{"compound": "HfCuPtPd", "space_group": "Pmmm", "method": "DFT-PBEsol", "energy of formation [eV/atom]": -0.6}
{"compound": "monoclinic HfVSi2O7", "space_group": "C2", "method": "WC", "remark": "doubtful: it includes the strain energy of another functional's geometry", "energy of formation [eV/atom]": -2.7}
{"compound": "hexagonal Mo2SnC", "space_group": "P-6m2", "method": "BLYP", "energy of formation [eV/atom]": 0.3}
{"compound": "orthorhombic NaMg3ZnPAs2", "space_group": "Pmm2", "method": "PET-OMat-S+D3(BJ) (machine-learned potential)", "energy of formation [eV/atom]": -0.5}
{"compound": "orthorhombic RuCu3", "space_group": "Cmmm", "method": "optB86b-vdW", "energy of formation [eV/atom]": 0.2}
{"compound": "rhombohedral Sc2InSe", "space_group": "R3m", "method": "MACE-MPA-0 (machine-learned potential)", "energy of formation [eV/atom]": -0.9}
{"compound": "monoclinic InGa2Al3As4Sb2", "space_group": "Cm", "method": "rSCAN", "remark": "doubtful: it includes the strain energy of another functional's geometry", "energy of formation [eV/atom]": -0.4}
{"compound": "orthorhombic Ta3Ga", "space_group": "Pmmn", "method": "DFT-HSE06", "energy of formation [eV/atom]": -0.1}
{"compound": "tetragonal TaRu5Si4", "space_group": "P4/mmm", "method": "DFT-r2SCAN", "energy of formation [eV/atom]": -0.6}
{"compound": "tetragonal Sc2Ta3TiFe6", "space_group": "I4mm", "method": "DFT-r2SCAN", "energy of formation [eV/atom]": -0.1}
{"compound": "orthorhombic TiCoMo", "space_group": "Imma", "method": "DFT-HSE06", "energy of formation [eV/atom]": 0.2}
{"compound": "tetragonal HfZrTa2Si2", "space_group": "I4mm", "method": "DFT-HSE06", "energy of formation [eV/atom]": -0.8}
{"compound": "Hf2TiS2Se4", "space_group": "C2/m", "method": "rVV10", "energy of formation [eV/atom]": -1.3}
{"compound": "hexagonal SrPdAg4", "space_group": "P-6m2", "method": "DFT-r2SCAN", "energy of formation [eV/atom]": -0.3}
{"compound": "ilmenite NiTiO3", "method": "optB88-vdW", "remark": "not the ground state; doubtful: it includes the strain energy of another functional's geometry", "energy of formation [eV/atom]": -2.4, "experiment": "formation enthalpy = -1202 kJ/mol (298 K, Kubaschewski's thermochemical tables)"}
{"compound": "tetragonal Si5Sn", "space_group": "I-4m2", "method": "DFT-HSE06", "remark": "doubtful: it includes the strain energy of another functional's geometry", "energy of formation [eV/atom]": 0.1}